Fe<sub>3</sub>RhN (Pm-3m), +1.6% biaxial strain in the (111) plane; DFT-r2SCAN; mean density of states in a window of roughly ±0.2 eV centred on E<sub>F</sub>: 0.622 states/eV per atom; spin polarization near the Fermi level: -78.60 %; largest single-site spin moment (m<sub>max</sub>): 2.938 Bohr magnetons
KCuCl<sub>2</sub> (P4/mmm); SevenNet-l3i5 (machine-learned potential); lowest Γ-point phonon frequency excluding acoustic modes (imaginary reported as negative): -159.0 cm-1
Ni2AlSb (P4mm), +3% biaxial strain in the (100) plane; MACE-MPA-0 (machine-learned potential); V/N: 15.1 Å3/atom
ordered GeS<sub>0.375</sub>Se<sub>0.25</sub>Te<sub>0.375</sub> (C2/m), at 1.5 GPa; SevenNet-l3i5 (machine-learned potential); V/N: 22.7 Å3/atom
SmAuSi (P4/nmm), on the lattice of SmRuSi; DFT-PBE; mean density of states in a window of roughly ±0.2 eV centred on E<sub>F</sub>: 2.597 states/eV per atom; spin polarization near the Fermi level: 75.09 %; largest single-site spin moment (m<sub>max</sub>): 5.391 Bohr magnetons
ordered SrTi<sub>0.5</sub>Hf<sub>0.5</sub>O<sub>3</sub> (Fm-3m); DFT-PBEsol; formation energy from the elements: -3.38 eV per atom
alpha-quartz SiO<sub>2</sub>; non-SCC DFTB (tight binding); V/N: 12.3 Å3/atom [measured: volume 12.58 Å³/atom (diffraction)]
LiAgPtSn (F-43m); DFT (LDA); C44: 64.82 GPa; Poisson's ratio (Hill): 0.409
MgCaO2 (Ama2); DFT-PBE; mass density: 2.584 g/cm^3; mean nearest-neighbour distance: 2.054 Å; a: 7.084 Å; unit-cell edge length b: 8.375 Å; lattice parameter c: 8.352 Å; avg. NN distance at the Ca site (4 neighbors): 2.241 Å
GeSi<sub>8</sub>C<sub>3</sub> (Cm), +2% uniaxial strain along [001]; rev-vdW-DF2; V/N: 16.4 Å3/atom
MnZnS2 (Cm); DFT-r2SCAN; largest single-site spin moment (m<sub>max</sub>): 4.121 Bohr magnetons
NaFeGaF<sub>6</sub> (P321); PBE+U; V/N: 12.8 Å3/atom
Zr<sub>2</sub>Al<sub>3</sub>C<sub>4</sub> (P6<sub>3</sub>/mmc); WC; mean density of states in a window of roughly ±0.4 eV centred on E<sub>F</sub>: 0.113 states/eV per atom
rock-salt YSb (Fm-3m); PW91; V/N: 29.8 Å3/atom [measured: volume 29.28 Å³/atom (diffraction)]
ordered HfS<sub>0.5</sub>Se<sub>1.5</sub> (P-3m1), P-3m1 order with 25% unlike pairs; DFT-PBEsol (remark: doubtful: the gap is so narrow that the bands may be inverted); directionally averaged hole effective mass (harmonic mean): 0.252 m_e
Ni<sub>2</sub>Cu<sub>3</sub>Al<sub>3</sub> (C2/m), +3% biaxial strain in the (010) plane; DFT-r2SCAN; V/N: 12.6 Å3/atom
MgCdZn<sub>4</sub>O<sub>6</sub> (Cm), -2.4% uniaxial strain along [010]; DFT-PBE; directionally averaged hole effective mass (harmonic mean): 0.486 m_e; ΔE vs. the undeformed cell: 2.611 meV atom⁻¹; stress along the uniaxial loading direction (positive for tension): -2.638 GPa
ordered LiTa<sub>0.5</sub>Nb<sub>0.5</sub>O<sub>3</sub> (R3), -3% uniaxial strain along [0001]; HSE06@PBE; calculated direct band gap: 5.580 eV
wurtzite GaAs (P63mc); GW (G0W0 from PBE); calculated band gap: 1.27 eV [measured: GaAs (phase not stated): band gap 1.42 eV (300 K, from Varshni fit)]
TlInN2 (P3m1), -1% biaxial strain in the (10-10) plane; DFT-PBE; ΔE vs. the undeformed cell: 1.761 meV atom⁻¹; mean in-plane normal stress in the tension-positive convention: -1.627 GPa
HfTa<sub>3</sub>N<sub>4</sub> (P4/mmm); DFT-PBE; V/N: 11.0 Å3/atom
In<sub>2</sub>GaAsSb<sub>2</sub> (P3m1), at 6 GPa; RPBE; V/N: 29.5 Å3/atom
Pb<sub>2</sub>SnTiO<sub>6</sub> (P4mm); DFT-HSE06; calculated band gap: 3.33 eV
GaP; GW (G0W0 from PBE); calculated direct band gap: 2.663 eV [measured: smallest direct gap 2.78 eV (zincblende, 300 K, at zone centre)]